Calculated properties

With HISS, we obtain for Zr2MoAu [P4/mmm] a volume of 19.1 Å^3/atom. Calculations on brookite TiO2 [Pbca] (+0.8% uniaxial strain along [001]) with GFN1-xTB (tight binding) yield a volume of 9.6 Å^3/atom. Experiment gives unstrained TiO2 (Pbca) a volume of 10.72 Å³/atom (diffraction).